First-principles data

| Compound | Symmetry | System | Method | Remark | Result | experiment |
|---|---|---|---|---|---|---|
| trigonal platinum ditelluride (PtTe2) | P-3m1 | Bi dopant on a Pt site (Bi_Pt), 1/9 substitution | r²SCAN | doubtful | density of states within about 0.4 eV of the Fermi level 0.370 states/eV per atom | - |
| tetragonal In2 La1 Pd9 | P4/mmm | Cd dopant on an In site (Cd_In), 1/4 substitution | PBEsol | - | density of states within about 0.4 eV of the Fermi level 0.723 states/eV per atom | - |
| triclinic Cu2 La2 P3 | P-1 | neutral vacancy on the Cu sublattice (V_Cu) (5-fold site), 28-atom host supercell | r²SCAN | - | density of states within about 0.4 eV of the Fermi level 0.365 states/eV per atom | - |
| tetragonal La4 Pt1 Zn3 | P4/mmm | neutral vacancy on the Pt sublattice (V_Pt), 32-atom host supercell | HSE03 | - | density of states within about 0.4 eV of the Fermi level 0.808 states/eV per atom | - |
| hexagonal Ge3 Ir6 Si1 Y1 | P-6m2 | - | AM05 | - | density of states within about 0.4 eV of the Fermi level 0.368 states/eV per atom | - |
| hexagonal Au1 C2 Cr4 Ga1 | P-6m2 | neutral vacancy on the Cr sublattice (V_Cr) (site 2 of 2), 32-atom host supercell | PBEsol | - | density of states within about 0.4 eV of the Fermi level 0.875 states/eV per atom; spin polarisation near the Fermi level 2.66 %; net spin moment of the cell 1.063 μB; largest spin moment on one atom 0.463 μB | - |
| tetragonal Pd1 Pt6 Sn1 | P4/mmm | - | MS-B86bl | - | density of states within about 0.4 eV of the Fermi level 0.989 states/eV per atom | - |
| tetragonal Mg2 N1 Sn1 Y1 | P4/mmm | neutral Sn-on-Mg antisite defect (Sn_Mg), 30-atom host supercell | LDA | - | density of states within about 0.4 eV of the Fermi level 0.139 states/eV per atom | - |
| hexagonal Au1 Mg3 | P63cm | In dopant on an Au site (In_Au), 1/6 substitution | TM | - | density of states within about 0.4 eV of the Fermi level 0.291 states/eV per atom | - |
| tetragonal Ca2 Co4 Ge3 P1 | P4mm | neutral vacancy on the Co sublattice (V_Co) (next to 4 Ge), 40-atom host supercell | r²SCAN | - | density of states within about 0.4 eV of the Fermi level 0.515 states/eV per atom; spin polarisation near the Fermi level 13.51 %; net spin moment of the cell 3.544 μB; largest spin moment on one atom 0.652 μB | - |
| tetragonal Au2 Nb3 | I4/mmm | Cr dopant on a Nb site (Cr_Nb) (next to 5 Au and 9 Nb), 1/15 substitution | PBEsol | - | density of states within about 0.4 eV of the Fermi level 0.673 states/eV per atom; spin polarisation near the Fermi level 0.77 %; net spin moment of the cell 1.5 μB; largest spin moment on one atom 1.996 μB | - |
| monoclinic Ru1 Si1 Ta1 | P21/m | neutral Ru-on-Si antisite defect (Ru_Si) (next to 3 Ru and 6 Ta), 36-atom host supercell | HSE06 | - | density of states within about 0.4 eV of the Fermi level 0.461 states/eV per atom | - |
| monoclinic Cu4 Pd8 Y1 | C2/m | neutral vacancy on the Pd sublattice (V_Pd) (14-fold site), 26-atom host supercell | PBEsol | - | density of states within about 0.4 eV of the Fermi level 0.851 states/eV per atom | - |
| trigonal Cs1 F6 Hg1 Rb1 | P3m1 | neutral H interstitial (H_i), 27-atom host supercell | r2SCAN+SOC | doubtful: the cells may differ in a second way, such as a distortion that only some of them made, so their differences needn't come from the stated change | density of states within about 0.4 eV of the Fermi level 0.442 states/eV per atom | - |
| monoclinic Cu1 Mg5 Rh1 | C2/m | - | LDA | - | density of states within about 0.4 eV of the Fermi level 0.401 states/eV per atom | - |
| τ-manganese aluminum | P4/mmm | - | mBEEF | - | density of states within about 0.4 eV of the Fermi level 0.548 states/eV per atom; spin polarisation near the Fermi level -44.11 %; largest spin moment on one atom 2.823 μB | MnAl (τ, P4/mmm): ordered moment 1.94 μB (for Mn) |
| tetragonal Mo1 Rh6 Sn1 | P4/mmm | - | vdW-DF3-opt1 | - | density of states within about 0.4 eV of the Fermi level 0.735 states/eV per atom | - |
| trigonal Co1 H6 K2 Mg1 | P-3 | neutral vacancy on the K sublattice (V_K), 30-atom host supercell | PBEsol+SOC | - | density of states within about 0.4 eV of the Fermi level 0.227 states/eV per atom | - |
| monoclinic B1 Cu1 Se2 | C2/m | Bi dopant on a Se site (Bi_Se) (4-fold site), 1/16 substitution | PBEsol | - | density of states within about 0.4 eV of the Fermi level 0.302 states/eV per atom | - |
| orthorhombic Al4 Co4 Ru1 Si1 | Amm2 | - | PBEsol | - | density of states within about 0.4 eV of the Fermi level 0.409 states/eV per atom; energy of mixing from RuCo4Al5 and RuCo4Si5 in the Cmmm structure -37.15 meV/atom | - |
| tetragonal Ge5 La8 Sb1 | I-4 | neutral vacancy on the La sublattice (V_La) (3-fold site), 28-atom host supercell | HISS+SOC | doubtful | density of states within about 0.4 eV of the Fermi level 0.317 states/eV per atom | - |
| Fe3Si | Fm-3m | - | r²SCAN | - | density of states within about 0.4 eV of the Fermi level 0.702 states/eV per atom; spin polarisation near the Fermi level -31.59 %; largest spin moment on one atom 2.571 μB | ordered moment 2.4 μB (for Fe) |
| tetragonal Ag3 In1 La2 Zn4 | P-4m2 | neutral In-on-Ag antisite defect (In_Ag) (5-fold site), 30-atom host supercell | vdW-DF | - | density of states within about 0.4 eV of the Fermi level 0.681 states/eV per atom | - |
| Sc2Ir3Rh3B4 | P2/m | Pd substituting for Rh (site 1 of 3), 1 in 6 | HSE06 | - | density of states within about 0.4 eV of the Fermi level 0.242 states/eV per atom | - |